Task: estimate the PBEsol result for Li₄Hf₂Se₅S (Pm, no. 6).
Answer: electron effective mass m* 0.55 m_e

Q: What does PBEsol give for CaTa₇O₉ (P4/mmm, no. 123)?
A: The atomic volume is 12.4 Å3/atom.

Task: estimate the PBEsol+D4 result for Cs2AuH5 (I4mm) (-3% biaxial strain in the (001) plane).
Answer: calculated direct gap E_g,dir 1.123 eV

Task: estimate the HSE06 result for Ga₃NAs₂ (P3m1, no. 156).
Answer: calculated VBM–CBM gap 0.00 eV

Q: What does MVS give for Ti2PSb (P63/mmc) (-1% uniaxial strain along [11-20])?
A: The R at 589 nm is 43.26 %, the index of refraction n for 589 nm light is 2.950, the extinction coefficient k at 589 nm is 2.279, the index of refraction n for 193 nm light is 1.896 and the extinction coefficient k at 193 nm is 1.938.

Q: What does HSE06 give for Pb2MgSe3 (Immm) (+3% biaxial strain in the (001) plane)?
A: The calculated VBM–CBM gap is 1.28 eV.

Measurements on C10H8N2O2S (P-1) find a volume of 10.55 Å³/atom (100 K, diffraction).
Task: estimate the HSE06+D3(BJ) result for C₁₀H₈N₂O₂S (P1̄, no. 2).
Answer: atomic volume 10.4 Å3/atom

Q: What does PBEsol give for LaCuPb (P6₃mc, no. 186) (+0.75% (101̄0) biaxial strain)?
A: The density of states N(E) averaged over approximately E_F ± 0.2 eV is 0.200 states/eV per atom, the energy relative to the unstrained structure is 0.991 meV/atom and the average in-plane stress (tensile positive) is 0.842 GPa.

Q: What does EV93 give for MoMnAs (P4/nmm, no. 129) (+3% uniaxial deformation along [100])?
A: The calculated VBM–CBM gap is 0.00 eV.

Task: estimate the mBEEF result for CrHgO₂ (R3̄m, no. 166) (parallel (FM) spin order).
Answer: density of states N(E) averaged over approximately E_F ± 0.4 eV 0.429 states/eV per atom, spin polarization around the Fermi energy 81.65 % and maximum local spin moment 2.535 μ_B

Q: What does PBEsol give for BaCu2BiSb (Pmmn) (remark: doubtful)?
A: The density of states N(E) averaged over approximately E_F ± 0.2 eV is 0.352 states/eV per atom.

Q: What does HISS give for copper(II) molybdate (C2/c, no. 15)?
A: The maximum local spin moment is 0.808 μ_B.

In the lab, PbO (Pbcm) shows a bulk modulus of 22.7 GPa (massicot, single crystal, isothermal, single-crystal XRD compression).
Task: estimate the optB88-vdW result for beta-PbO (Pbcm) (remark: doubtful: it relaxed to a cell whose proportions differ from the given one's by over 8%).
Answer: K_0 33 GPa

Q: What does PBEsol give for Hg₂Mg₆S₇Se (P3m1, no. 156) (using the Hg₂Cd₆S₇Se cell parameters)?
A: The harmonic mean of the directional hole effective masses is 0.456 m_e.

Q: What does BLYP give for CsNaLaRuO₆ (F4̄3m, no. 216)?
A: The density of states N(E) averaged over approximately E_F ± 0.2 eV is 0.526 states/eV per atom.

Q: What does r2SCAN give for NbSi₂O₆ (P3̄1m, no. 162) (-0.75% uniaxial deformation along [0001])?
A: The a-axis length is 4.639 Å, the c lattice constant is 4.400 Å, the mass per unit volume is 4.963 g cm⁻³, the average nearest-neighbor distance ⟨d_NN⟩ is 1.810 Å, the shortest Nb–neighbor distance in the first coordination shell is 2.069 Å and the longest center-to-vertex distance in the Nb coordination polyhedron is 2.069 Å.